Calculations on TiHfN<sub>2</sub> [P-3m1, no. 164] with r2SCAN meta-GGA (remark: doubtful: it includes the strain energy of another functional's geometry) yield a ΔE<sub>f</sub> of -1.65 eV per atom. With PET-MAD-S 1.6 (machine-learned potential), we obtain for CdZn<sub>3</sub>S<sub>2</sub>SeTe [Cm, no. 8] a ΔE<sub>f</sub> of -0.78 eV per atom. With PET-OMat-S+D3(BJ) (machine-learned potential), we obtain for a 2D sheet of In<sub>2</sub>SeS [P6<sub>3</sub>mc, no. 186] (1 monolayer) a ΔE<sub>f</sub> of -0.47 eV per atom. Calculations on Al5As3Sb2 [Cm] with LAK (remark: doubtful: it includes the strain energy of another functional's geometry) yield a ΔE<sub>f</sub> of -0.41 eV per atom. Calculations on Ti<sub>4</sub>LiNaO<sub>8</sub> [F-43m, no. 216] with AM05 yield a ΔE<sub>f</sub> of -2.96 eV per atom. Calculations on GeSi<sub>2</sub>N<sub>4</sub> [R3m, no. 160] with DFT (PBEsol) (remark: doubtful: it includes the strain energy of another functional's geometry) yield a ΔE<sub>f</sub> of -0.76 eV per atom. Calculations on Zr2SnSiO8 [P-1] with DFT (PBEsol) yield a ΔE<sub>f</sub> of -2.75 eV per atom. Calculations on a 2D sheet of ZnGeBr<sub>6</sub> [R3, no. 146] (1 monolayer) with PBE+D3(BJ) yield a ΔE<sub>f</sub> of -0.77 eV per atom. With DFT-LDA, we obtain for TaS2 [R-3m] (remark: doubtful: it includes the strain energy of another functional's geometry) a ΔE<sub>f</sub> of -1.20 eV per atom. Measurements on TaS2 (P63/mmc) find a formation enthalpy of -354 kJ/mol, or -1.223 eV/atom (powder, Kubaschewski's thermochemical tables). With PET-OMAD-S (machine-learned potential), we obtain for β-ZrSi [Cmcm] a ΔE<sub>f</sub> of -1.03 eV per atom. Experiment gives ZrSi (FeB type, Pnma) a formation enthalpy of -0.802 eV/atom (298 K). With r2SCAN meta-GGA, we obtain for SiSeS [I212121] (remark: doubtful: it includes the strain energy of another functional's geometry) a ΔE<sub>f</sub> of -0.62 eV per atom. Calculations on WNbS<sub>2</sub>Se<sub>2</sub> [Pmm2, no. 25] with r2SCAN+rVV10 (remark: doubtful: it includes the strain energy of another functional's geometry) yield a ΔE<sub>f</sub> of -0.91 eV per atom. With DFT (PBEsol), we obtain for NbTiSi<sub>4</sub> [F222, no. 22] a ΔE<sub>f</sub> of -0.66 eV per atom. Calculations on BiSb3Se2S4 [Cm] with PBE+D4 yield a ΔE<sub>f</sub> of -0.36 eV per atom. Calculations on Sn<sub>2</sub>HfGeO<sub>8</sub> [P2/m, no. 10] with MACE-MPA-0 (machine-learned potential) yield a ΔE<sub>f</sub> of -2.24 eV per atom. With DFT (PBEsol), we obtain for MgZnO2 [P3m1] a ΔE<sub>f</sub> of -2.10 eV per atom. Calculations on KCsBr<sub>2</sub> [R-3m, no. 166] with SCAN (remark: doubtful: it includes the strain energy of another functional's geometry) yield a ΔE<sub>f</sub> of -2.07 eV per atom. With PBE+D3(BJ), we obtain for molybdenum ditelluride [P2<sub>1</sub>/m, no. 11] a ΔE<sub>f</sub> of -0.26 eV per atom. When it is measured, the formation enthalpy is -84 kJ/mol (powder, 298.15 K, quoted from O'Hare and Hope). Calculations on Sn<sub>4</sub>S<sub>5</sub>Te<sub>3</sub> [Cm, no. 8] with DFT (PBEsol) yield a ΔE<sub>f</sub> of -0.28 eV per atom. Calculations on Ca<sub>2</sub>RbCs<sub>4</sub>As<sub>3</sub> [I4/mmm, no. 139] with PET-MAD-S 1.6+D3(BJ) (machine-learned potential) yield a ΔE<sub>f</sub> of -0.73 eV per atom. With DFT (PBEsol), we obtain for TiCu [P-6m2] a ΔE<sub>f</sub> of 0.10 eV per atom. Measurements on TiCu (P4/nmm) find a formation enthalpy of -22.25 kJ/mol (calorimetry). With r2SCAN+D4, we obtain for B<sub>6</sub>P<sub>5</sub>N [P31m, no. 157] a ΔE<sub>f</sub> of -0.45 eV per atom. With PET-OMat-S (machine-learned potential), we obtain for HfTiCN [P4/mmm, no. 123] a ΔE<sub>f</sub> of -1.36 eV per atom. Calculations on a 2D sheet of Al<sub>3</sub>BN<sub>4</sub> with PET-OMat-S (machine-learned potential) yield a ΔE<sub>f</sub> of -0.86 eV per atom. Calculations on 4H-silicon carbide with AM05 (remark: doubtful: it includes the strain energy of another functional's geometry) yield a ΔE<sub>f</sub> of -0.26 eV per atom. As measured, SiC (P63mc) has a formation enthalpy of -66.6 kJ/mol (4H). With DFT (PBEsol), we obtain for AlGa<sub>3</sub>As<sub>4</sub> [Cm, no. 8] (remark: doubtful: it includes the strain energy of another functional's geometry) a ΔE<sub>f</sub> of -0.32 eV per atom. Calculations on Al2CTe [R3m] with r2SCAN+SOC (remark: doubtful: it includes the strain energy of another functional's geometry) yield a ΔE<sub>f</sub> of -0.05 eV per atom. Calculations on BaMgC2O6 [R-3m] with DFT-LDA (remark: doubtful: it includes the strain energy of another functional's geometry) yield a ΔE<sub>f</sub> of -2.49 eV per atom. Experiment gives it a formation enthalpy of -2351 kJ/mol (powder, 298.15 K, temperature dependence of the solubility product). Calculations on PbSn<sub>3</sub>Se<sub>4</sub> [Pm-3m, no. 221] with DFT-LDA yield a ΔE<sub>f</sub> of -0.41 eV per atom. Calculations on IrBa<sub>2</sub>O<sub>4</sub> [I4/mmm, no. 139] with DFT-LDA yield a ΔE<sub>f</sub> of -2.32 eV per atom. Calculations on W3MoSi8 [P2/m] with LAK (remark: doubtful: it includes the strain energy of another functional's geometry) yield a ΔE<sub>f</sub> of -0.25 eV per atom. With DFT (PBEsol), we obtain for ScInAlN3 [Cm] a ΔE<sub>f</sub> of -0.97 eV per atom.